First-principles data

compound; symmetry; system; expt.; method; remark; result
Ca2GeIn2Sr; Cmcm; -; -; PBEsol; -; density of states within about 0.4 eV of the Fermi level 0.495 states/eV per atom
CoTi2; Fd-3m; scandium dopant on a titanium site (6-fold site), 1 in 16; -; r2SCAN; -; "lattice constant a 11.23 Å; mean distance from the doped site to its 6 nearest neighbours 2.605 Å; change in volume per atom 1.622 %"
Au2Y(0 0 1); I4/mmm; 8.9 Å film; -; HSE06; -; work function 4.67 eV
La3MgO; Pm-3m; neutral missing magnesium atom, 40-atom cell, from the pure elements; -; LDA; doubtful: it includes the strain energy of another functional's geometry; defect formation energy 2.19 eV
Br4Cu2KLi; I222; sodium dopant on a lithium site, 1 in 4; -; PBEsol; -; substitution energy 0.18 eV
TiMoS2Te2; P-6m2; Al substituting for Mo, 1 in 4; -; PBEsol; -; "density of states within about 0.4 eV of the Fermi level 0.699 states/eV per atom; net spin moment of the cell 0.000 μB; largest spin moment on one atom 0.000 μB"
Ag4AuZn4(1 1 0); I4/mmm; 12.4 Å film; -; PBEsol; -; "mean distance to the nearest neighbour 2.702 Å; distance between the film's outermost nuclei 10.13 Å; shortest distance between two atoms 2.689 Å"
FeGe3La; I4mm; -; volume 19.01 Å³/atom (295 K, diffraction); PET-OMat-S (machine-learned potential); -; volume 19.1 Å³/atom
Co2Pd3Ni4; C2/m; (001) surface, 5.5 Å film; -; r2SCAN; -; calculated band gap 0.00 eV
BaO8Sr5Ti; P1; close pair; -; PBEsol; -; interaction energy of the pair (negative for attraction) -0.105 eV
S2SbSc; C2/c; -; -; PBEsol; -; bulk modulus 64 GPa
Al4CuTi2; R3m; -; -; WC; doubtful: it includes the strain energy of another functional's geometry; energy of formation -0.10 eV/atom
Nb3In; Pm-3n; Ni substituting for In, 1 in 8; -; PET-OMat-S (machine-learned potential); -; substitution energy -0.21 eV
Gd2NbO8Ta; P2; -; -; r2SCAN; -; volume 12.6 Å³/atom
GeSe4Sn(1 0 1); P-42c; 5.0 Å film; -; HSE06; -; "mean distance to the nearest neighbour 2.406 Å; distance between the film's outermost nuclei 3.023 Å; shortest distance between two atoms 2.375 Å"
ZnGePAs; Cc; Se substituting for P, 1 in 8; -; r2SCAN; -; "lattice constant a 7.909 Å; lattice constant b 7.914 Å; lattice constant c 6.797 Å; mean distance from the doped site to its 4 nearest neighbours 2.531 Å; change in volume per atom 2.216 %"
Nb2VW(1 1 0); Fm-3m; 4.5 Å film; -; r2SCAN; -; "mean distance to the nearest neighbour 2.601 Å; distance between the film's outermost nuclei 2.322 Å; shortest distance between two atoms 2.597 Å"
NbNi4Rh; F-43m; tantalum dopant on a niobium site, 1 in 4; -; LAK; -; density of states within about 0.4 eV of the Fermi level 1.004 states/eV per atom
CoRhTi4; P4/mmm; -; -; WC; -; calculated band gap 0.00 eV
Co3FeSc4(1 0 0); I4/mmm; 10.8 Å film; -; r2SCAN; -; surface energy 1.48 J/m2
Cs2F4O2Os; I4/mmm; sulfur dopant on an oxygen site, 1 in 8; -; MS1; doubtful: it includes the strain energy of another functional's geometry; substitution energy 2.47 eV
Fe2MnNi(11-20); R-3m; 4.9 Å film; -; r2SCAN; doubtful; work function 4.01 eV
Ni4Pd3Pt(1 0 0); I4/mmm; 9.4 Å film; -; WC; doubtful: it includes the strain energy of another functional's geometry; surface energy 2.16 J/m2
TiRuRhAl; F-43m; (110) surface, 6.4 Å film; -; PBEsol; -; density of states within about 0.2 eV of the Fermi level 0.660 states/eV per atom
Hf3Ni2Si4; C2/m; Ge substituting for Si (3-fold site), 1 in 12; -; vdW-DF3-opt2; -; density of states within about 0.4 eV of the Fermi level 0.382 states/eV per atom
AgCu8; R-3; -; -; PET-OMAD-S (machine-learned potential); -; energy of formation 0.05 eV/atom
S3Sn2; -; neutral missing tin atom (6-fold site) in a sheet, 30-atom cell; -; PBEsol; doubtful; ionization energy 5.62 eV
MgLa2; Cmcm; (001) surface, 8.6 Å film; -; HSE06; -; calculated band gap 0.00 eV
Pt5Ru3; P4/mmm; -; -; PBEsol; -; energy of formation 0.02 eV/atom
Br3LiSn(0 1 0); P21/m; 4.3 Å film; -; r2SCAN; -; ionization energy 6.51 eV
N3V4; -; slab cut parallel to the (100) plane, about 8 Å thick, with Cr for the outermost V; -; r2SCAN; doubtful; "density of states within about 0.2 eV of the Fermi level 0.492 states/eV per atom; spin polarisation near the Fermi level 2.99 %; largest spin moment on one atom 2.612 μB"
Ga6SeTe5; Cm; -; -; r2SCAN+D4; -; mean electron mass 0.27 m_e